Simulation summary

crystal, symmetry, system, functional, result, measured
famatinite Cu₃SbS₄, -, +1% [100] uniaxial strain, HSE06, volume 20 Å³ per atom, unstrained Cu3SbS4 (I-42m): volume = 19.49 Å³/atom (diffraction)
AgW₃, Cmmm, -, vdW-DF-cx, density of states within about 0.2 eV of the Fermi level 0.612 states/eV per atom; mean Fermi velocity 5.444 10⁵ m/s, -